Calculated properties

[rVV10] Hf2SSe2Te in P3m1: volume = 26.3 Å³/atom
[vdW-DF-cx] ZrHfCSe in #160, on the lattice of HfZrCS: density of states within about 0.2 eV of the Fermi level = 0.097 states/eV per atom
[HSE06 hybrid DFT] InCuSSe in #24, -2.25% uniaxial strain along [001]: calculated band gap = 1.04 eV [observed: unstrained InCuSSe (alloy, I-42d): band gap = 1.2 eV]
[DFT (PBEsol)] Mo2B3 in #44: density of states within about 0.2 eV of the Fermi level = 0.326 states/eV per atom, shear modulus (Hill average) = 218.1 GPa, Young's modulus (Hill average) = 531.5 GPa, Drude plasma energy (mean over directions) = 5.047 eV, resistivity times mean free path, ρλ (mean over directions) = 10.83 10⁻¹⁶ Ω m², Poisson's ratio (Hill average) = 0.219
[r2SCAN meta-GGA] ThCr2Si2-type Ni2LaAs2, -0.75% biaxial strain in the (001) plane: strain normal to the (001) plane = 1.681 %
[r2SCAN meta-GGA] hafnium oxide (HfO2) in #137, +1.5% biaxial strain in the (110) plane: volume = 11.2 Å³/atom [observed: unstrained HfO2 (P21/c): volume = 11.53 Å³/atom (diffraction)]
[MACE-MPA-0 (machine-learned potential)] CaB2TiO6 in R-3c: shear modulus (Hill average) = 49.68 GPa, Young's modulus (Hill average) = 130.5 GPa, elastic constant C11 = 251.6 GPa, elastic constant C12 = 79.28 GPa, elastic constant C13 = 65.19 GPa, elastic constant C33 = 157.1 GPa
[G0W0+BSE] GaAlN2 in #115, 3 + 3 superlattice: refractive index at 589 nm with excitons = 2.213
[r2SCAN meta-GGA] Na2LaScSeS3 in Pm: density = 3.559 g/cm³, mean distance to the nearest neighbour = 2.752 Å, lattice constant a = 7.021 Å, lattice constant b = 4.036 Å, lattice constant c = 7.091 Å, β of the conventional cell = 109.9 °
[HSE06 hybrid DFT] Al3Mg3Sb3SO2 in #8, on the lattice of Cd3Al3Sb3SO2: calculated band gap = 0.48 eV
[DFT-LDA] GaNi2Sb in #187: formation energy = -0.25 eV/atom
[DFT (PBEsol)] Ir2YB2C in #139: resistivity times mean free path, ρλ (in the basal plane) = 11.44 10⁻¹⁶ Ω m², resistivity times mean free path, ρλ (along c) = 14.38 10⁻¹⁶ Ω m², Poisson's ratio (Hill average) = 0.376, longitudinal speed of sound in a polycrystal = 5.406 km/s, transverse speed of sound in a polycrystal = 2.411 km/s, elastic Debye temperature = 350.5 K